Calculated properties

monoclinic Na3Y2ScSe6 (#12) by r2SCAN+rVV10 shifted to the HSE06 gap => n(0) 2.39, clamped-ion dielectric permittivity ε(∞) 5.72, refractive index at 589 nm 2.56, Δn(λ → ∞) 0.141, birefringence at 589 nm 0.199, direct absorption edge (α = 1 μm⁻¹) 3.32 eV
cubic CaMgRuH6 (#216) by r2SCAN shifted to the HSE06 gap => n(0) 2.14, clamped-ion dielectric permittivity ε(∞) 4.58, refractive index at 589 nm 2.20, reciprocal dispersive power 29, direct absorption edge (α = 1 μm⁻¹) 4.97 eV, theoretical absorption onset relative to the band gap 0.82 eV
trigonal LaNiIrO6 (#149) by r2SCAN+U shifted to the HSE06 gap => n(0) 2.76, clamped-ion dielectric permittivity ε(∞) 7.61, refractive index at 589 nm 3.05, Δn(λ → ∞) 0.389, birefringence at 589 nm 0.657, direct absorption edge (α = 1 μm⁻¹) 1.73 eV
tetragonal HgMnGa4S8 (#81) by r2SCAN shifted to the HSE06 gap => n(0) 2.35, clamped-ion dielectric permittivity ε(∞) 5.53, refractive index at 589 nm 2.47, Δn(λ → ∞) 0.027, birefringence at 589 nm 0.031, reciprocal dispersive power 14
hexagonal BaSnSeS (#186) by r2SCAN+rVV10 shifted to the HSE06 gap => n(0) 2.95, clamped-ion dielectric permittivity ε(∞) 8.69, refractive index at 589 nm 3.56, Δn(λ → ∞) 0.383, birefringence at 589 nm 0.659, direct absorption edge (α = 1 μm⁻¹) 1.45 eV
orthorhombic KPb2AcCl8 (#47) by r2SCAN+rVV10 shifted to the HSE06 gap => n(0) 1.91, clamped-ion dielectric permittivity ε(∞) 3.64, refractive index at 589 nm 1.95, Δn(λ → ∞) 0.007, birefringence at 589 nm 0.007, reciprocal dispersive power 27
hexagonal CsNiCl3 (#194) by r2SCAN+U+rVV10 shifted to the HSE06 gap => n(0) 1.78, clamped-ion dielectric permittivity ε(∞) 3.16, refractive index at 589 nm 1.81, Δn(λ → ∞) 0.029, birefringence at 589 nm 0.032, reciprocal dispersive power 38 [measured: refractive index = 1.711 (at 589 nm, in the basal plane, grain immersion in white light)]
trigonal Ba3Yb2MoO9 (#164) by r2SCAN shifted to the HSE06 gap => n(0) 2.07, clamped-ion dielectric permittivity ε(∞) 4.28, refractive index at 589 nm 2.13, Δn(λ → ∞) 0.005, birefringence at 589 nm 0.008, reciprocal dispersive power 22